Compound  Space group  System  Functional  Remark  Result  measured
PtS  P42/mmc  -2% biaxial strain in the (001) plane  GFN1-xTB (tight binding)  doubtful: it relaxed to a cell whose proportions differ from the given one's by over 8%  mean atomic volume 18.3 Å³ per atom  unstrained PtS (P42/mmc): volume = 18.36 Å³/atom (diffraction)
ScInN2  C2/m  -2.25% biaxial strain in the (001) plane  PET-MAD-S 1.6 (machine-learned potential)  -  lowest optical-branch frequency at the BZ center (negative for an imaginary mode) 143.8 cm-1  -